Computed values

* IrSn2 in Fm-3m, (111) surface, 14.7 Å film: PBE+rVV10L work function 4.34 eV
* Al2SeS, substitutional Cd on the Al site (next to 1 Al and 3 S) in a sheet, 7.14% Cd: GGA-PBEsol net magnetic moment of the simulation cell (spin only) 1 μB, largest on-site spin moment 0.085 μB
* TaWMo2 in Fm-3m, (110) surface, 6.7 Å film: optB88-vdW work function 4.91 eV
* ZrGeO4(010) surface in Cmmm, orthorhombic, 6.7 Å film: GGA-PBEsol EA 5.65 eV
* TiPBr in P3m1: r²SCAN+D3(BJ) unit-cell parameter a 3.534 Å, lattice parameter c 6.058 Å
* W4Cr in R-3m, rhombohedral: PET-OMat-S (machine-learned potential) average volume per atom 15.4 Å^3/atom
* GaAlNAs(11-20) surface in P3m1, trigonal, 5.4 Å film: GGA-PBE surface energy σ 0.36 J/m^2
* KCl(001) surface, 15.6 Å film: PBE0@PBE IP 7.66 eV; vs measured: KCl (Fm-3m): ionisation energy = 8.6 eV (slow-electron absorption)
* ilmenite-type MnNiO3 in R-3: GGA-PBE (remark: not the ground state) average volume per atom 9.7 Å^3/atom
* B2 IrAl in Pm-3m, neutral Al-on-Ir antisite, 32-atom cell: LAK (remark: doubtful) density of states within about 0.4 eV of the Fermi energy 0.203 states/eV per atom
* IrPd2NiGe2 in P4/nmm, (100) surface, 7.4 Å film: GGA-PBEsol density of states within about 0.2 eV of the Fermi energy 0.525 states/eV per atom
* BiCl3 in Pm-3m: GLLB-SC computed energy band gap 2.37 eV
* GaSc2Al3N6 in Amm2, O substituting for N (site 1 of 6), 1 in 12: GGA-PBEsol computed widest DOS gap near the Fermi level EF 1.772 eV, computed energy separation between the highest filled and lowest empty states 0.000 eV
* wurtzite MgO(11-20) surface, 8.3 Å film: HSE computed energy band gap 4.56 eV; vs measured: bulk MgO (magnesia, Fm-3m): band gap = 7.8 eV
* melilite-type Ba2ZnGe2O7: MACE-MPA-0+D3(BJ) (machine-learned potential) E_form -2.38 eV atom⁻¹
* MnOF in Pnma, orthorhombic, 2D form, 2 layers: PBE+U largest on-site spin moment 3.853 μB
* InAl2N3(11-20) surface in P3m1, trigonal, 6.5 Å film: HSE06@PBE IP 6.17 eV
* TaNb2P3 in C2, monoclinic: GGA-PBE E_form -1.02 eV atom⁻¹
* InGaPSb in R3m, neutral Sb vacancy (next to 1 Ga and 3 In), 32-atom cell, from the pure elements: GGA-PBEsol (remark: doubtful) energy of formation 1.27 eV
* MoRu3(0001) surface in P6_3/mmc, hexagonal, 8.6 Å film: r²SCAN work function 4.63 eV
* MgCdZn2Sn2O8 in C2/m, monoclinic: SevenNet-l3i5 (machine-learned potential) isotropic shear modulus μ (Hill approximation) 42.57 GPa, modulus of elasticity (Hill average) 115.6 GPa, maximum phonon frequency at Γ (simulation cell) 630.5 cm-1, enthalpy of mixing ΔH_mix from the Imma end members MgZnSnO4 and CdZnSnO4 9.489 meV per atom
* LaPd2Ge2(100) surface in I4/mmm, tetragonal, 6.6 Å film: WC (remark: doubtful: it includes the strain energy of another functional's geometry) surface energy σ 1.36 J/m^2
* γ-Si3N4, substitutional B on the Si site (4-fold site), 1 in 12: GGA-PBE computed widest DOS gap near the Fermi level EF 3.450 eV, computed energy separation between the highest filled and lowest empty states 0.000 eV; vs measured: undoped Si3N4 (Fd-3m): band gap = 5.05 eV
* TiSnO4 in I-4m2, tetragonal, substitutional Ga on the Sn site, 1 in 5: GGA-PBE unit-cell parameter a 3.844 Å, lattice parameter c 10.47 Å, mean dopant–neighbour distance over the 6 closest atoms 2.098 Å, change in cell volume per atom -1.418 %